Simulation summary

- Cu3Lu3Sb4 (I-43d): r2SCAN+rVV10 magnetic moment per atom 0.0 Bohr magnetons per atom
- PrRuTcO6 (P312): r2SCAN (remark: 4f moments left out) maximum local magnetic moment 1.50 Bohr magnetons, J_s 0.00 T
- CoO4V (I41md): r2SCAN+U+rVV10 calculated density 5.26 g/cm3, formation energy with respect to competing phases 59 meV atom⁻¹
- HHfN (F-43m): r2SCANh formation enthalpy -1.4 eV per atom
- InNbV2 (Fm-3m): r2SCAN formation enthalpy -0.1 eV per atom
- NaO4Ti2 (I-4m2): r2SCAN mean atomic volume 11 A^3/atom; vs expt.: NaO4Ti2 (Pnma): volume = 10.51 Å³/atom (diffraction)
- C5H4OS2 (P21): revPBE+D3 formation enthalpy 0.0 eV per atom
- MgN2Sn (Pmc21): HSE06 theoretical minimum direct energy gap 2.17 eV, calculated density 5.15 g/cm3, formation energy with respect to competing phases -30 meV atom⁻¹; vs expt.: MgN2Sn (alloy, Fm-3m): band gap = 2.3 eV
- NiSi3U4 (I4/mcm): r2SCAN calculated density 12.34 g/cm3, atomisation energy per atom 5.44 eV per atom, DOS at E_F 1.08 per eV per atom
- Ba2CuWO6 (I4/mmm): r2SCAN maximum local magnetic moment 0.71 Bohr magnetons
- CoO4Pd (P2/m): r2SCAN (remark: the magnetic order is undecided) maximum local magnetic moment 0.58 Bohr magnetons, J_s 0.21 T, magnitude of the spin polarisation of the Fermi-level density of states 99 %, energy gain of the FM state over the most stable alternative spin configuration 1 meV per magnetic atom
- CuLi3Se2 (Ibam): HSE06 theoretical band gap 3.1 eV